Calculated properties

We ran MS-PBEl on RuC [P-6m2] and found that its theoretical energy band gap is 0.00 eV.
When Al2Tl2P2SbAs [No. 6] (2 + 2 superlattice) is calculated with r2SCAN, the theoretical energy band gap is 0.00 eV.
When Ti2FeIr [Fm-3m] is calculated with PBEsol, the magnetization M is 0.19 μB per atom.
When CuBaAs [No. 194] is calculated with r2SCAN, the E_f is -0.91 eV/atom.
We ran BLYP on gamma AlTi and found that its single-crystal elastic constant C33 is 154.8 GPa, its single-crystal elastic constant C44 is 92.33 GPa, its Voigt-Reuss-Hill Poisson ratio ν_VRH is 0.257, its longitudinal sound speed in the polycrystalline material is 7.004 km/s, its transverse sound velocity vt of the polycrystalline aggregate is 4.003 km/s and its Debye temperature derived from elastic moduli is 518.1 K. Measurements on AlTi (γ, P4/mmm) find a Poisson's ratio of 0.238.
When a two-dimensional crystal of Ga2Mn2Se5 (two layers, parallel, Se over Se) is calculated with rVV10 (remark: doubtful), the spin polarisation of the electronic states near the Fermi level is -0.36 %.
We ran PBEsol on α-ThSi2-type CaSi2 and found that its E_f is -0.42 eV/atom. When CaSi2 (C12, R-3m) is measured, the formation enthalpy is -151 kJ/mol (298 K).
When Zr4SiGe [P4/nbm] (1 + 1 superlattice) is calculated with MN15-L, the N(E) within ~0.4 eV of EF is 0.536 states/eV per atom.
We ran PBEsol on CdSiAsP [No. 81] (2 + 2 superlattice) and found that its E_f is -0.14 eV/atom.
When BiGaS [No. 12] is calculated with HSEsol, the theoretical energy band gap is 0.68 eV.
When FeB-type TiSi [Pnma] is calculated with r2SCAN, the E_f is -0.80 eV/atom. Measurements on it find a formation enthalpy of -159 kJ/mol.
When In4Rh2YLa [No. 12] (2 + 2 superlattice) is calculated with PBEsol, the volume per atom is 21.8 Å³/atom.
When SnPb3S2Te2 [No. 8] is calculated with r2SCAN, the threshold energy for strong absorption (10 per micrometer) is 1.375 eV, the reflectance R at λ = 589 nm is 52.79 %, the refractive index at a wavelength of 589 nm is 5.567, the optical extinction coefficient at a wavelength of 589 nm is 2.009, the refractive index at a wavelength of 193 nm is 1.006 and the optical extinction coefficient at a wavelength of 193 nm is 1.718.
We ran PBEsol on δ-WN and found that its volume per atom is 10.1 Å³/atom. In the lab, it shows a volume of 10.23 Å³/atom (diffraction).
When SnPt2GeO2 [No. 7] (2 + 2 superlattice) is calculated with HSE06, the volume per atom is 14.9 Å³/atom.
We ran SOGGA on In4NiCuAg2 [No. 187] (2 + 2 superlattice) and found that its volume per atom is 17.9 Å³/atom.
When orthorhombic NiTiSi [No. 62] is calculated with PBEsol, the volume per atom is 12.8 Å³/atom. In the lab, NiTiSi (Pnma) shows a volume of 13.19 Å³/atom (diffraction).
When Ru2CoSb [No. 123] is calculated with HSE06 (remark: not the ground state), the N(E) within ~0.4 eV of EF is 0.254 states/eV per atom, the spin polarisation of the electronic states near the Fermi level is -17.41 % and the highest spin magnetic moment among all atomic sites is 2.386 μ_B.
We ran PET-OMAD-S+D3(BJ) (machine-learned potential) on Ba2KCsSb2 [No. 187] (2 + 2 superlattice) and found that its volume per atom is 36.5 Å³/atom.
When antiperovskite InTi3N is calculated with r2SCAN, the lattice constant a is 4.188 angstrom, the crystal density is 6.159 g/cc, the mean NN distance is 2.267 angstrom and the avg. distance from In to its 12 NNs is 2.961 angstrom. In experiments on it, a = 4.19 Å (perovskite) and the density is 6.15 g/cm³ (cubic, X-ray density).
We ran r2SCAN on MnCo2 [Fd-3m] and found that its N(E) within ~0.4 eV of EF is 0.752 states/eV per atom, its spin polarisation of the electronic states near the Fermi level is -62.67 % and its highest spin magnetic moment among all atomic sites is 3.783 μ_B.
When GaTi2Sc2Ge [No. 129] (2 + 2 superlattice) is calculated with WC, the theoretical energy band gap is 0.00 eV.
We ran PBEsol on antifluorite Mg2C and found that its threshold energy for strong absorption (10 per micrometer) is 2.279 eV, its reflectance R at λ = 589 nm is 32.80 %, its refractive index at a wavelength of 589 nm is 3.665, its optical extinction coefficient at a wavelength of 589 nm is 0.227, its refractive index at a wavelength of 193 nm is 2.194 and its optical extinction coefficient at a wavelength of 193 nm is 2.496.
When RhMn3Ti2Zr2 [No. 123] (4 + 4 superlattice) is calculated with r2SCAN (remark: doubtful), the crystal density is 6.860 g/cc, the mean NN distance is 2.758 angstrom, the lattice constant a is 3.114 angstrom, the lattice constant c is 27.26 angstrom, the avg. distance from Ti to its 14 NNs is 2.862 angstrom and the avg. distance from Zr to its 14 NNs is 3.078 angstrom.
We ran r2SCAN on TaTiMn4B2 [Amm2] (1 + 1 superlattice) and found that its magnetization M is 0.50 μB per atom.
We ran HSE06 on NaCuBrI [P3m1] and found that its average electron effective mass is 0.27 m₀.
We ran PBEsol+DMFT on WVLa2N4 [No. 47] (3 + 3 superlattice) and found that its largest persistent d-electron local moment in the paramagnet is 0.280 μ_B, its max. instantaneous d moment is 1.712 μ_B and its quasiparticle mass renormalisation is 1.186.
When FrKAgAuTe2 [P3m1] (1 + 1 superlattice) is calculated with HSEsol (remark: doubtful: the gap is so narrow that the bands may be inverted), the average electron effective mass is 0.03 m₀.
We ran PBEsol on GaAlRh2 [No. 164] (3 + 3 superlattice) and found that its volume per atom is 13.3 Å³/atom.
We ran SOGGA on AgCdZn4NiFe [No. 25] (2 + 2 superlattice) and found that its N(E) within ~0.4 eV of EF is 0.530 states/eV per atom, its spin polarisation of the electronic states near the Fermi level is -27.26 % and its highest spin magnetic moment among all atomic sites is 2.398 μ_B.
We ran HSE06 on InAlGa2PAs3 [No. 6] (1 + 1 superlattice) and found that its theoretical energy band gap is 1.46 eV.
We ran TPSS on CdAgNaSeS [No. 156] (1 + 1 superlattice) and found that its volume per atom is 23.3 Å³/atom.